magnesium metal [P2/m]
functional: r²SCAN+rVV10
volume: 25 Å³ per atom
experiment: Mg (P63/mmc): volume 23.79 Å³/atom (diffraction)

Hf15Te16 [I4mm]
functional: r²SCAN+rVV10
volume: 26 Å³ per atom

Ba3Hf2O7(001) [I4/mmm], slab: large
functional: the study of adsorption in HSE06+D4 (starting from r²SCAN's structures)
HSE06-D4 Ead of F: 0.89 eV

Sr16Hf7VO32 [P2/m]
functional: PBE0
volume: 15 Å³ per atom